Compound, Space group, Case, expt., Theory, Remark, Result
α-As₂Se₃, -, "isolated sheet, 1 layer", -, r2SCAN+D3(BJ), -, E_vac − E_VBM 5.7 eV
Ag, R3̄m, -, -, r2SCAN+D4, -, electronic DOS in a window of about ±0.2 eV centered on the Fermi energy 0.263 states/eV per atom; ⟨v_F⟩ 14.01 10⁵ m/s
SiGeS₂Se₂, P2₁/m, -, -, SevenNet-l3i5 (machine-learned potential), doubtful: it includes the strain energy of another functional's geometry, formation enthalpy -0.2 eV atom⁻¹
In₃GaP₄, P4̄3m, "neutral In-on-Ga antisite (InGa), 32-atom cell", "In0.75Ga0.25P (P63mc): band gap = 1.6 eV (nanostructure, 10 K, photoluminescence assigned to band-to-band emission)", LDA, -, computed widest gap in the density of states around E_F 0.556 eV; computed E_gap (HOMO-LUMO) 0.556 eV
CoMoS₂Se₂, Cm, -, -, rev-vdW-DF2, -, electronic DOS in a window of about ±0.2 eV centered on the Fermi energy 0.680 states/eV per atom
PrScAgZn, P4mm, -, -, SevenNet-0 (machine-learned potential), -, "single-crystal elastic constant C44 17.85 GPa; Poisson's ratio ν_H in the Hill approximation 0.372; speed of sound (longitudinal, polycrystalline) 3.484 km s⁻¹; polycrystalline transverse sound velocity 1.573 km s⁻¹; Debye temperature (elastic) 186.5 K"
AlB₂N₃, Cm, "(010)-oriented surface, 4.0 Å film", -, PBE, -, surface formation energy 2.1 J/m2
WMoS₃O, -, isolated sheet, -, PBEsol+U, doubtful, CBM depth below vacuum 4.4 eV
AgCl, F-43m, -, "AgCl (Fm-3m): band gap = 3.25 eV (0 K, indirect)", r2SCAN+D3(BJ), -, computed E_g 1.6 eV
HfSSe, P2/m, "sheet, 1 layer", -, PBEsol, doubtful: it includes the strain energy of another functional's geometry, formation enthalpy -1.4 eV atom⁻¹
Ge₄Si, C2/m, "(100)-oriented surface, 11.4 Å film, hydrogen-capped", -, LDA, -, CBM depth below vacuum 3.7 eV
NiAs-type IrSn, -, "(101̄0)-oriented surface, 6.9 Å film", -, PBEsol, -, avg. NN distance r_NN 2.621 angstrom; geometric slab thickness excluding atomic radii 5.130 angstrom; separation of the closest pair of atoms 2.599 angstrom